ZrMo₂N₃ (No. 155) by r2SCAN -> volumetric mass density 8.491 g/cm³, average nearest-neighbour interatomic distance 2.170 Å, a-axis lattice constant 5.125 Å, c-axis lattice parameter 16.77 Å, average Mo-site bond length (6 nearest neighbors) 2.178 Å
Ba₂AlO₃Br (No. 129) by r2SCAN -> volumetric mass density 5.480 g/cm³, average nearest-neighbour interatomic distance 2.324 Å, a-axis lattice constant 3.938 Å, c-axis lattice parameter 16.79 Å, average Al-site bond length (5 nearest neighbors) 1.958 Å
Lu₃ScC₂Cl₄ (No. 6) by r²SCAN+D3(BJ) -> volumetric mass density 6.255 g/cm³, average nearest-neighbour interatomic distance 2.495 Å, a-axis lattice constant 6.132 Å, lattice parameter b 3.542 Å, c-axis lattice parameter 9.220 Å, lattice angle β of the conventional cell 102.8 deg
SnPb₂ZnSeTe₃ (No. 6) by r2SCAN -> volumetric mass density 6.795 g/cm³, average nearest-neighbour interatomic distance 2.786 Å, a-axis lattice constant 7.699 Å, lattice parameter b 4.434 Å, c-axis lattice parameter 7.764 Å, lattice angle β of the conventional cell 102.2 deg
Ag2CuAuSb2 (P-4m2) by r2SCAN -> volumetric mass density 9.895 g/cm³, average nearest-neighbour interatomic distance 2.833 Å, average nearest-neighbor distance around Cu (CN = 12) 2.907 Å, average nearest-neighbor distance around Au (CN = 12) 2.907 Å
W₃Mo₅ (No. 99) by r2SCAN -> volumetric mass density 13.61 g/cm³, average nearest-neighbour interatomic distance 2.732 Å, a-axis lattice constant 3.157 Å, c-axis lattice parameter 12.63 Å, average first-shell bond length around the W site 2.877 Å
BaCaZn₂Ge₂ (No. 44) by r2SCAN -> volumetric mass density 5.040 g/cm³, average nearest-neighbour interatomic distance 2.771 Å, a-axis lattice constant 4.338 Å, lattice parameter b 18.25 Å, c-axis lattice parameter 7.546 Å, average nearest-neighbor distance around Ba (CN = 12) 3.410 Å
Li₂CaCd₂Te₄ (No. 12) by r2SCAN -> volumetric mass density 4.645 g/cm³, average nearest-neighbour interatomic distance 2.849 Å, a-axis lattice constant 16.35 Å, lattice parameter b 4.388 Å, c-axis lattice parameter 9.007 Å, lattice angle β of the conventional cell 119.2 deg
zinc-blende BeS (No. 216), (110) plane strained biaxially by +2% by HSE06 -> volumetric mass density 2.314 g/cm³, average nearest-neighbour interatomic distance 2.111 Å, shortest center-to-vertex distance in the S coordination polyhedron 2.111 Å, longest S–X distance (X = first-shell neighbor) 2.136 Å, strain along the (110) plane normal -0.835 % [observed: unstrained BeS (ZnS type, F-43m): density 2.36 g/cm³]
HfPtAl (No. 194) by r2SCAN -> volumetric mass density 12.99 g/cm³, average nearest-neighbour interatomic distance 2.686 Å, a-axis lattice constant 4.411 Å, c-axis lattice parameter 6.078 Å, average Hf-site bond length (14 nearest neighbors) 2.976 Å
Y₂CoGe (No. 38) by r2SCAN -> volumetric mass density 6.013 g/cm³, average nearest-neighbour interatomic distance 2.702 Å, a-axis lattice constant 3.939 Å, lattice parameter b 4.074 Å, c-axis lattice parameter 10.65 Å, average Co-site bond length (9 nearest neighbors) 2.863 Å
BeAu2SiS4 (I-4) by r2SCAN -> volumetric mass density 6.178 g/cm³, average nearest-neighbour interatomic distance 2.221 Å, a-axis lattice constant 5.513 Å, c-axis lattice parameter 9.892 Å, average nearest-neighbor distance around Au (CN = 4) 2.513 Å
SrPt₃Al₂ (No. 191) by PBEsol -> volumetric mass density 11.21 g/cm³, average nearest-neighbour interatomic distance 2.667 Å, a-axis lattice constant 5.621 Å, c-axis lattice parameter 3.937 Å, average Sr-site bond length (18 nearest neighbors) 3.369 Å [observed: a = 5.663, c = 3.894 Å (293 K, diffraction)]
Hf₂V₂W₃ (No. 166) by r2SCAN -> volumetric mass density 14.56 g/cm³, average nearest-neighbour interatomic distance 2.648 Å, a-axis lattice constant 4.566 Å, c-axis lattice parameter 19.15 Å, average Hf-site bond length (14 nearest neighbors) 2.970 Å
TaAgGa₂ (No. 123) by r2SCAN -> volumetric mass density 11.07 g/cm³, average nearest-neighbour interatomic distance 2.796 Å, a-axis lattice constant 4.124 Å, c-axis lattice parameter 3.777 Å, average Ta-site bond length (12 nearest neighbors) 2.836 Å
BN (No. 216), [001] axis strained uniaxially by -1% by r2SCAN -> volumetric mass density 3.527 g/cm³, average nearest-neighbour interatomic distance 1.560 Å, shortest center-to-vertex distance in the B coordination polyhedron 1.560 Å, longest B–X distance (X = first-shell neighbor) 1.560 Å, average lateral strain 0.182 % [observed: unstrained BN (cubic (c-BN), F-43m): density 3.49 g/cm³]
La₂Ti₄Co₃Ir (No. 38) by r2SCAN -> volumetric mass density 7.634 g/cm³, average nearest-neighbour interatomic distance 2.603 Å, a-axis lattice constant 5.971 Å, lattice parameter b 5.972 Å, c-axis lattice parameter 10.23 Å, average nearest-neighbor distance around Ir (CN = 5) 2.554 Å
LuSeH (No. 187) by r2SCAN -> volumetric mass density 9.121 g/cm³, average nearest-neighbour interatomic distance 2.401 Å, a-axis lattice constant 3.738 Å, c-axis lattice parameter 3.836 Å, average nearest-neighbor distance around Se (CN = 12) 2.887 Å [observed: a = 3.747 Å]
Pd₂Al₃Sn (No. 224) by r2SCAN -> volumetric mass density 6.214 g/cm³, average nearest-neighbour interatomic distance 2.616 Å, a-axis lattice constant 6.041 Å, average nearest-neighbor distance around Al (CN = 4) 2.616 Å, average nearest-neighbor distance around Sn (CN = 4) 2.616 Å
Sc₄LiMg (No. 2) by r2SCAN -> volumetric mass density 2.499 g/cm³, a-axis lattice constant 6.204 Å, lattice parameter b 6.206 Å, c-axis lattice parameter 8.219 Å
GdLiO₂ (No. 166) by PBEsol -> volumetric mass density 5.272 g/cm³, average nearest-neighbour interatomic distance 1.909 Å, a-axis lattice constant 3.519 Å, c-axis lattice parameter 17.29 Å, average Li-site bond length (2 nearest neighbors) 1.774 Å
Y2Sc3AgSe8 (R3m) by HSE06 -> volumetric mass density 4.630 g/cm³, average nearest-neighbour interatomic distance 2.693 Å, a-axis lattice constant 8.054 Å, c-axis lattice parameter 20.16 Å, average first-shell bond length around the Y site 2.795 Å
PtAu (No. 221) by r2SCAN -> volumetric mass density 19.83 g/cm³, average nearest-neighbour interatomic distance 2.773 Å, a-axis lattice constant 3.202 Å, average Au-site bond length (8 nearest neighbors) 2.773 Å
Co2NiGe3 (C2/m) by PBEsol -> volumetric mass density 8.760 g/cm³, average nearest-neighbour interatomic distance 2.381 Å, a-axis lattice constant 8.151 Å, lattice parameter b 3.754 Å, c-axis lattice parameter 5.107 Å, lattice angle β of the conventional cell 106.9 deg
Mg3CdIn2Bi2 (Fmmm) by r2SCAN -> volumetric mass density 6.856 g/cm³, average nearest-neighbour interatomic distance 3.129 Å, a-axis lattice constant 8.625 Å, lattice parameter b 9.069 Å, c-axis lattice parameter 10.32 Å, average nearest-neighbor distance around Mg (CN = 12) 3.308 Å
H₂Cl₃ (No. 43) by rVV10 -> volumetric mass density 1.924 g/cm³, lattice parameter b 22.95 Å, c-axis lattice parameter 13.86 Å
Pd₃SnSe₅ (No. 146) by PBEsol -> volumetric mass density 7.812 g/cm³, average nearest-neighbour interatomic distance 2.519 Å, a-axis lattice constant 6.564 Å, average Sn-site bond length (3 nearest neighbors) 2.679 Å
Cs2Na2Mg4Sb3As (I4mm) by r2SCAN -> volumetric mass density 3.527 g/cm³, average nearest-neighbour interatomic distance 3.065 Å, a-axis lattice constant 6.629 Å, c-axis lattice parameter 18.20 Å, average nearest-neighbor distance around Sb (CN = 4) 2.896 Å, average nearest-neighbor distance around As (CN = 4) 2.754 Å
CuSi (Pm-3m) by r2SCAN -> volumetric mass density 5.771 g/cm³, average nearest-neighbour interatomic distance 2.578 Å, a-axis lattice constant 2.976 Å, average Cu-site bond length (8 nearest neighbors) 2.578 Å
Ti₃NbSi₂ (No. 65) by r2SCAN -> volumetric mass density 5.238 g/cm³, average nearest-neighbour interatomic distance 2.681 Å, a-axis lattice constant 4.076 Å, lattice parameter b 12.83 Å, c-axis lattice parameter 3.547 Å, average Nb-site bond length (12 nearest neighbors) 2.800 Å
HfRhCo₄ (No. 216) by r2SCAN -> volumetric mass density 11.22 g/cm³, average nearest-neighbour interatomic distance 2.517 Å, a-axis lattice constant 6.739 Å, average Hf-site bond length (16 nearest neighbors) 2.824 Å
Au3Ag2Sn (R32) by r2SCAN -> volumetric mass density 14.01 g/cm³, average nearest-neighbour interatomic distance 2.926 Å, a-axis lattice constant 5.129 Å, c-axis lattice parameter 14.44 Å, average Ag-site bond length (6 nearest neighbors) 2.947 Å